Simulation summary

Task: estimate the r2SCAN result for Al2Mo3O12 (R-3c).
Answer: atomic volume 16 Å^3/atom

Task: estimate the r2SCAN result for Mn2Fe3As4 (P42/m).
Answer: computed band-gap energy 0.0 eV

Task: estimate the r2SCAN result for a π-samarium orthoborate(010) slab (C2/c) (remark: 4f levels left out).
Answer: ionization energy 6.2 eV

Measurements on BaAg2GeS4 (I-42m) find a density of 4.898 g/cm³ (tetragonal, calculated from X-ray cell).
Q: What does r²SCAN+rVV10 give for BaAg2GeS4 (I-42m)?
A: The density ρ is 4.96 g/cc and the atomization energy per atom is 4.05 eV atom⁻¹.

Q: What does r²SCAN+rVV10 give for Cu2HgSiTe3Se (Cm)?
A: The heat of formation is -0.2 eV atom⁻¹.

Task: estimate the r²SCAN+rVV10 result for Zr3C2 (P-3m1) (spin-restricted).
Answer: density ρ 6.33 g/cc, atomization energy per atom 7.53 eV atom⁻¹ and density of states at the Fermi level 0.487 per eV per atom

Q: What does r2SCAN give for ReAlGe (Cmcm)?
A: The net spin moment is 0.0 μ_B/atom.

Q: What does r²SCAN+rVV10 give for MgPt3 (I4/mmm)?
A: The bulk modulus is 212 GPa.

Task: estimate the r2SCAN result for Cs2Hf12N15 (C2/m).
Answer: bulk modulus 145 GPa

Task: estimate the PBEsol result for KTlSO4 (Pnma).
Answer: weighted surface energy of the Wulff shape 0.22 J m⁻², Wulff area fraction of the main facet family 38 %, flatness of the minimum-surface-energy crystal shape 1.06, particle elongation (Gibbs–Wulff construction) 1.1, Wadell sphericity of the Wulff polyhedron 0.94 and E_f of a 5 nm nanoparticle -1.607 eV atom⁻¹

Q: What does r2SCAN give for LiZnAsO4 (Pnma)?
A: The heat of formation is -1.7 eV atom⁻¹.

Q: What does HSE06 give for MgZnNF (I4_1md)?
A: The computed band-gap energy is 2.2 eV.

Q: What does HSE06 (on a learned potential's structures, which DFT didn't relax again where its forces were small, with any size correction from that potential's own relaxations, and in HSE06's lattice) give for ferroelectric LiTaO3 (R3c) (ion: O, by: vacancy, directions: 1) (remark: here with no correction for the supercell's size)?
A: The O vacancy migration barrier along the lowest-energy path (HSE06) is 0.92 eV.

Q: What does HSE06 give for Cs2Ge2O3 (I2_13)?
A: The atomic volume is 23 Å^3/atom.

Task: estimate the r2SCAN result for a CoNiSi4(01-12) slab (R-3m) (spin-restricted).
Answer: E_vac − E_F 5.0 eV

Task: estimate the r2SCAN result for a Pr3Sm2Ge3(201) slab (P4/m).
Answer: E_surf 0.9 J m⁻²

Q: What does r²SCAN+rVV10 give for V2Mo2O11 (R-3m)?
A: The modulus of rigidity (G) is 32 GPa and the E is 82 GPa.

Q: What does r2SCAN give for InAl3Sb4 (I-42m)?
A: The bulk modulus is 53 GPa.

In the lab, MgNb2O6 (Pbcn) shows an optical gap of 4.2 eV (single crystal, 15 K, optical absorption edge).
Q: What does PBEsol give for magnesium metaniobate (C2/m)?
A: The computed band-gap energy is 3.9 eV.

Experiment gives TiO2 (P42/mnm) a volume of 10.38 Å³/atom (diffraction).
Q: What does r²SCAN+U give for titanium(IV) oxide (Cmcm)?
A: The atomic volume is 17 Å^3/atom.

Task: estimate the r²SCAN+rVV10 result for B5AsP4 (I-4m2).
Answer: modulus of rigidity (G) 166 GPa and E 373 GPa

Task: estimate the r²SCAN+rVV10 result for In2GaAlP4 (I-4).
Answer: density ρ 4.12 g/cc, energy above the convex hull of competing phases 6 meV atom⁻¹ and atomization energy per atom 3.76 eV atom⁻¹

Q: What does r2SCAN give for TiRh3In2 (Cmmm)?
A: The modulus of rigidity (G) is 64 GPa and the E is 173 GPa.

Q: What does HSE06 give for zircon-type yttrium chromate(V)?
A: The site magnetic moment (max.) is 0.77 μB, the magnetic polarization J is 0.00 T and the E(lowest non-FM order) − E(FM) is -3 meV per magnetic atom.

Task: estimate the r2SCAN result for Lu3Ni25 (P3m1).
Answer: atomic volume 12 Å^3/atom

Q: What does r2SCAN give for Ba7Ir2O12 (R32)?
A: The density ρ is 6.88 g/cc, the energy above the convex hull of competing phases is 9 meV atom⁻¹ and the atomization energy per atom is 5.28 eV atom⁻¹.

Task: estimate the r2SCAN result for CaBe2Ge2-type TbIr2Si2.
Answer: modulus of rigidity (G) 71 GPa and E 191 GPa

Task: estimate the HSE06 result for BeIn2S4 (I-4).
Answer: computed minimum direct energy gap 2.93 eV, density ρ 3.90 g/cc and energy above the convex hull of competing phases 24 meV atom⁻¹

Task: estimate the r2SCAN result for PrNi4Ru (Cmmm).
Answer: atomic volume 15 Å^3/atom

As measured, NaGdO2 (I41/amd) has a volume of 14.28 Å³/atom (diffraction).
Q: What does r2SCAN give for NaGdO2 (R-3m)?
A: The atomic volume is 14 Å^3/atom.

Q: What does HSE06, as a correction to r²SCAN+rVV10 give for the (001) surface of CsAl2SbTe2 (P-4m2)?
A: The ionisation potential at the HSE06 level is 1.84 eV and the EA (HSE06, most stable surface) is 0.05 eV.

Task: estimate the r2SCAN result for Ti2Cr2ZnSi7 (C2/c).
Answer: atomic volume 13 Å^3/atom